compound & space group & system & measured & theory & result \\
\hline
PbGeC$_2$ & P-4m2, No. 115 & -1% strain applied along the [110] axis & - & GGA-PBEsol & lowest q = 0 optical phonon frequency ν$_{opt}$ (minus sign if imaginary) 133.7 cm-1 \\
LiMgSb & P4/nmm & - & - & GGA-PBEsol & lowest q = 0 optical phonon frequency ν$_{opt}$ (minus sign if imaginary) 69.70 cm-1 \\
KSrCO$_3$F & P-6m2, No. 187 & +1.5% strain applied along the [0001] axis & unstrained KSrCO3F (P-6m2): size of the birefringence = 0.1049 (at 1064 nm, refractive indices measured at five wavelengths) & r²SCAN & lowest q = 0 optical phonon frequency ν$_{opt}$ (minus sign if imaginary) 74.35 cm-1; average electronic part of the relative permittivity 2.239; long-wavelength refractive index n$_∞$ averaged over polarisation directions 1.496; signed birefringence (n$_ε$ − n$_ω$) -0.109 \\
Ba$_2$AgSb & Fm-3m, No. 225 & (001)-plane biaxial strain: +1.5% & - & GGA-PBEsol & lowest q = 0 optical phonon frequency ν$_{opt}$ (minus sign if imaginary) 52.82 cm-1 \\